GGA-PBE run on MgAgAs-type YAuPb(1 1 0) surface, 9.5 Å film (remark: doubtful) finished: work function φ = 3.37 eV
GGA-PBEsol run on TiNb2MoN4(11-20) surface [P-6m2, No. 187], 7.3 Å film finished: work function φ = 3.45 eV
PBE+D3(BJ) run on ZnSiCS [R3m], sheet, 5 layers finished: mean nearest-neighbor separation = 1.954 Å, height difference Δz between the highest and lowest atoms = 26.77 Å, mean interlayer spacing ⟨d⟩ = 5.898 Å
RPBE run on corundum-type In2O3 [R-3c] finished: calculated smallest valence-to-conduction band gap at the same k-point = 0.845 eV; vs experiment: In2O3 (Ia-3): optical gap = 3.7 eV
LDA+U run on rutile-type VF2(0 0 1) surface, 6.6 Å film finished: net spin moment = 1.00 μ_B/atom
GGA-PBEsol run on ScCuSi [P31m], neutral Cu-on-Sc antisite, 27-atom cell, from the pure elements finished: defect formation energy = 2.64 eV
DFT-LDA run on BiSb3S3Te3 [Cm, No. 8], 2D sheet, 1 layer finished: calculated electronic band gap = 0.69 eV
PET-OMat-S (machine-learned potential) run on CdSbS2Cl(0 0 1) surface [Pnma, No. 62], 6.4 Å film finished: specific surface energy = 0.27 J/m^2
r2SCAN meta-GGA run on luzonite-type AlGa3As4, neutral Ga antisite on the Al site, 64-atom cell finished: mean radial displacement of the defect's first coordination shell (positive outward) = 0.000 Å, largest displacement of a host atom = 0.002 Å
PET-OMat-S (machine-learned potential) run on Li2MnCoAs2 [P-4m2, No. 115] finished: compression modulus = 61 GPa
PBE+D3(BJ) run on InGa3Se4 [P3m1], neutral Se interstitial, 32-atom cell, from the pure elements finished: defect formation energy = 0.50 eV
GGA-PBEsol run on MoN [P63/mmc, No. 194], neutral Mo vacancy defect (site 1 of 2), 32-atom cell, Mo-rich finished: defect formation energy = 1.48 eV
GGA-PBEsol run on GaAl2As3 [P3m1, No. 156], neutral Al vacancy defect (site 1 of 2), under +1% of biaxial strain in the (0001) plane ({111} on the underlying cubic axes), 54-atom cell, from the pure elements (remark: doubtful) finished: defect formation energy = 3.94 eV
GGA-PBEsol run on aragonite-type SrCO3(0 0 1) surface, 4.2 Å film finished: mean nearest-neighbor separation = 1.527 Å, film thickness (nucleus to nucleus) = 3.789 Å, minimum interatomic distance = 1.295 Å
GGA-PBEsol run on Ca2ZnN2(1 0 0) surface [I4/mmm, No. 139], 8.9 Å film finished: calculated electronic band gap = 0.00 eV; vs experiment: Ca2ZnN2 (I4/mmm): optical gap = 1.6 eV (roughly, an indirect gap, at 300 K, by diffuse reflectance, on a polycrystal)
GGA-PBEsol run on Ga4As3Sb [Pmm2] finished: formation enthalpy = -0.24 eV/atom
GGA-PBE run on Mg3Zn2O5 [I4/mmm], (110) surface, 4.2 Å film finished: ionization potential (IP) = 4.97 eV
r2SCAN meta-GGA run on Ta2Nb2C3(11-20) surface [R3m, No. 160], 7.8 Å film (remark: doubtful: it includes the strain energy of another functional's geometry) finished: specific surface energy = 3.48 J/m^2
DFT-LDA run on Ga2NP [P3m1], (11-20) surface, 7.1 Å film finished: ionization potential (IP) = 5.55 eV
revPBE run on ZrTi4N5 [Immm], (001) surface, 22.7 Å film finished: calculated electronic band gap = 0.00 eV
r2SCAN meta-GGA run on Si2GeN4 [P21/m, No. 11] finished: volume = 11.0 A^3/atom
PET-MAD-S 1.6 (machine-learned potential) run on NiS [P-3m1, No. 164], Se substitutional on S, 1 in 18 finished: substitution energy = 0.32 eV
GGA-PBEsol run on BaSi2(11-20) surface [P6/mmm, No. 191], 4.1 Å film finished: mean nearest-neighbor separation = 2.682 Å, film thickness (nucleus to nucleus) = 2.463 Å, minimum interatomic distance = 2.283 Å
GGA-PBEsol run on Fe2B [I4/mcm], S substituting for B, 1 in 8 finished: N(E) within ~0.4 eV of E_F = 0.875 states/eV per atom, near-E_F spin polarization = -12.76 %, total spin magnetic moment of the cell = 26.35 μB, largest on-site spin moment = 1.767 μB
GGA-PBEsol run on Ga5P4As [Cm], (010) surface, 7.8 Å film finished: mean nearest-neighbor separation = 2.341 Å, film thickness (nucleus to nucleus) = 6.482 Å, minimum interatomic distance = 2.318 Å
AM05 run on L12 PdNi3 [Pm-3m], (111) surface, 8.4 Å film finished: work function φ = 4.84 eV
GGA-PBE run on TiVO4(0 1 0) surface [Cmmm, No. 65], 6.6 Å film finished: CBM depth below vacuum = 5.17 eV
GGA-PBE run on LiAlS2 [I-42d, No. 122] finished: directional harmonic mean hole mass ⟨1/m_h*⟩⁻¹ = 0.706 m_0, shear modulus (VRH average) = 22.49 GPa, aggregate Young's modulus Y (VRH) = 58.12 GPa, single-crystal elastic constant C11 = 67.72 GPa, single-crystal elastic constant C12 = 29.72 GPa, single-crystal elastic constant C13 = 40.60 GPa
GGA-PBE run on body-centered cubic Nb(1 1 0) surface, 7.0 Å film finished: work function φ = 4.60 eV; vs experiment: work function = 4.63 eV ((110) face)
GGA-PBEsol run on Co3Si2 [P-6m2], (11-20) surface, 7.5 Å film finished: specific surface energy = 2.13 J/m^2
DFT-LDA run on TaMoS2Se2 [P3m1, No. 156], P substitutional on S (next to 3 Ta), 1 in 8 finished: substitution energy = 2.25 eV
r2SCAN meta-GGA run on TiNbInC(11-20) surface [P-6m2, No. 187], 7.9 Å film finished: work function φ = 3.60 eV